DFT results

Q: What does PBEsol give for rhombohedral Al2PSb (R3m)?
A: The volume is 24.6 Å³ per atom.

Task: estimate the PBEsol result for trigonal NiCoRu (P3m1).
Answer: density of states at the Fermi level 1.483 states/eV per atom, mean Fermi velocity 2.842 10⁵ m/s, spin polarisation near the Fermi level -26.67 % and largest spin moment on one atom 1.383 μB

Q: What does vdW-DF-cx give for LaYAl2O6 (R32) (-1.2% uniaxial strain along [0001])?
A: The electron effective mass is 1.33 electron masses.

As measured, Ag2S (P21/c) has a volume of 18.93 Å³/atom (diffraction).
Task: estimate the r²SCAN result for cubic Ag2S (Pn-3m).
Answer: volume 26.0 Å³ per atom

Q: What does PET-OMat-S (machine-learned potential) give for monoclinic Zn4SSeTe2 (Cm)?
A: The formation energy is -0.57 eV per atom.

Task: estimate the PBE result for Ti3Ag (Pm-3m) (+2% biaxial strain in the (001) plane).
Answer: density of states within about 0.2 eV of the Fermi level 1.688 states/eV per atom, mean Fermi velocity 1.615 10⁵ m/s, spin polarisation near the Fermi level -15.26 %, largest spin moment on one atom 0.271 μB, energy relative to the unstrained cell 3.892 meV/atom and mean in-plane stress, positive in tension 1.860 GPa

Task: estimate the PBEsol0 result for antifluorite K2Se (Fm-3m) (on the lattice of K2S).
Answer: theoretical band gap 3.85 eV

Q: What does vdW-DF-cx give for hexagonal CrSr3N3 (P63/m) (P = 2.5 GPa)?
A: The density of states within about 0.4 eV of the Fermi level is 0.285 states/eV per atom.

Task: estimate the PBE result for monoclinic Ni7PtSi8 (Cm) (P = 5 GPa).
Answer: volume 12.3 Å³ per atom

Task: estimate the PBEsol result for K3Bi2 (C2/c).
Answer: density 4.414 g/cm³, mean distance to the nearest neighbour 3.351 Å, lattice constant a 9.269 Å, lattice constant b 9.737 Å, lattice constant c 9.218 Å and β of the conventional cell 104.5 °

In experiments on Ge (Fd-3m), the shear modulus is 56.46 GPa, the Young's modulus is 131.6 GPa (isotropic aggregate from single-crystal elastic constants), the C11 is 128.9 GPa (cubic, single crystal), the C12 is 48 GPa (single crystal, 300 K), the C44 is 68.16 GPa and the Poisson's ratio is 0.207 (isotropic average of measured elastic constants).
Task: estimate the Tersoff (force field) result for diamond-cubic Ge (Fd-3m).
Answer: shear modulus (Hill average) 58.05 GPa, Young's modulus (Hill average) 138.7 GPa, elastic constant C11 138.5 GPa, elastic constant C12 44.42 GPa, elastic constant C44 66.83 GPa and Poisson's ratio (Hill average) 0.195

Task: estimate the LDA result for a two-dimensional crystal of AsGaSe2Te (under an in-plane biaxial strain of +1.5%) (remark: doubtful).
Answer: work function 5.64 eV

Q: What does r²SCAN give for orthorhombic ZnHgCdTe3 (Imm2) ((001) in-plane biaxial strain of +1.5%)?
A: The lattice constant a is 4.587 Å, the lattice constant b is 4.596 Å, the lattice constant c is 18.98 Å, the density is 6.319 g/cm³, the mean distance to the nearest neighbour is 2.763 Å and the shortest distance from Te to its first shell of neighbours is 2.692 Å.

As measured, SnSrO3 (Pnma) has a volume of 13.07 Å³/atom (diffraction).
Task: estimate the PW91 result for cubic perovskite SnSrO3.
Answer: volume 13.8 Å³ per atom

Task: estimate the PBEsol result for orthorhombic WHfO5 (Pmn21) ((010)-plane biaxial strain: +1%, cell clamped out of plane).
Answer: mean distance to the nearest neighbour 1.900 Å, shortest distance from Hf to its first shell of neighbours 1.969 Å and longest distance from Hf to its first shell of neighbours 2.155 Å

Q: What does PBE give for Ge3Si3N8 (C2) (+2.4% uniaxial strain along [100]) (remark: doubtful)?
A: The hole mass (harmonic mean over directions) is 1.450 m_e and the energy relative to the unstrained cell is 6.244 meV/atom.

Experimentally, unstrained K2O (Fm-3m) has a volume of 22.22 Å³/atom (diffraction).
Task: estimate the PBEsol result for antifluorite K2O (+0.8% [111] uniaxial strain).
Answer: volume 21.4 Å³ per atom

Q: What does PBE give for rhombohedral RbO3Cl (R3m) (-0.8% [1-100] uniaxial strain)?
A: The theoretical band gap is 5.35 eV.

Q: What does LDA give for rhombohedral InSb3Te6 (R3m)?
A: The volume is 30.8 Å³ per atom.

Task: estimate the HSEsol result for BaWO4 (I41/a) (at 6 GPa).
Answer: theoretical band gap 6.26 eV

Q: What does PBE+D3(BJ) give for rhombohedral Al2NP (R3m) (+1% [11-20] uniaxial strain) (remark: without LO-TO splitting)?
A: The highest zone-center phonon is 646 cm⁻¹.

Q: What does MACE-MPA-0 (machine-learned potential) give for orthorhombic Zr2SrBaO6 (Pmm2)?
A: The volume is 15.1 Å³ per atom.

Task: estimate the PET-OMat-S (machine-learned potential) result for triclinic Li4GeO4 (P-1) ((001) in-plane biaxial strain of -2%).
Answer: energy relative to the unstrained cell 3.795 meV/atom and mean in-plane stress, positive in tension -3.087 GPa

As measured, Ni (Fm-3m) has a Debye temperature of 440 K (calorimetric).
Q: What does PBE give for Ni (Fm-3m)?
A: The elastic Debye temperature is 484.0 K.

When PbF2 (Fm-3m) is measured, the electronic permittivity is 2.9 (fluorite, approximate value) and the refractive index is 1.818 (cubic, single crystal, at 400 nm).
Task: estimate the PBE result for PbF2 (Fm-3m).
Answer: mean electronic relative permittivity 3.327, long-wavelength refractive index (mean over directions) 1.824 and birefringence (extraordinary less ordinary index) 0.000

Task: estimate the optB88-vdW result for SnGeO2 (P4/nmm) (+3% uniaxial strain along [110]).
Answer: energy relative to the unstrained cell 7.531 meV/atom and uniaxial stress, positive in tension 4.805 GPa

Q: What does PBE give for Mg2ScBiO6 (P4/mmm)?
A: The formation energy is -1.66 eV per atom.

Experiment gives CaB6 (Pm-3m) a bulk modulus of 170 GPa (powder, synchrotron XRD in a diamond anvil cell at room temperature).
Task: estimate the PET-OMAD-S (machine-learned potential) result for cubic CaB6 (Pm-3m).
Answer: bulk modulus 142 GPa

Q: What does PBEsol give for half-Heusler CrNiSb?
A: The volume is 16.2 Å³ per atom.

Task: estimate the r²SCAN result for trigonal Ge2VSbTe5 (P3m1).
Answer: magnetic moment 0.24 μB per atom

Task: estimate the r²SCAN result for orthorhombic GaCoLi2F7 (Imma).
Answer: largest spin moment on one atom 2.770 μB

Q: What does r²SCAN give for tetragonal InAg6Si (P4/mmm) ((001) in-plane biaxial strain of +1.5%)?
A: The density of states within about 0.2 eV of the Fermi level is 0.298 states/eV per atom, the energy relative to the unstrained cell is 1.558 meV/atom and the mean in-plane stress, positive in tension is 0.950 GPa.